DFT results

SiC₇ (P4̄3m, no. 215), +1.6% biaxial strain in the (001) plane; GW (G0W0 from PBE); calculated electronic band gap: 3.37 eV
Ti₂PtPdSi₄ (Pm, no. 6), -1% uniaxial strain along [010]; rev-vdW-DF2; calculated electronic band gap: 0.00 eV
δ-HAlO₂ (Pmn2₁, no. 31); GW (G0W0 from PBE); calculated electronic band gap: 8.36 eV
BaNi₂As₂ (C2/m, no. 12), +1.6% biaxial strain in the (001) plane, other dimensions held; PBE+SOC; calculated electronic band gap: 0.00 eV [experiment: unstrained BaNi2As2 (C2/m): band gap 0 eV (a metal, no gap)]
Co₃NiSi₄ (R3, no. 146), -2% biaxial strain in the (0001) plane; PBEsol; calculated electronic band gap: 0.00 eV
Ge2SSe (Pmn21); GW (G0W0 from PBE); calculated electronic band gap: 1.11 eV [experiment: Ge2SSe (alloy, Pnma): band gap 1.38 eV (polarised absorption and photoreflectance)]
SnGeSi₂S₈ (P3, no. 143); r2SCAN; calculated electronic band gap: 1.25 eV
Zn₂SiMoO₇ (Cm, no. 8), on the lattice of Cd2SiMoO7; HSE06; calculated electronic band gap: 4.06 eV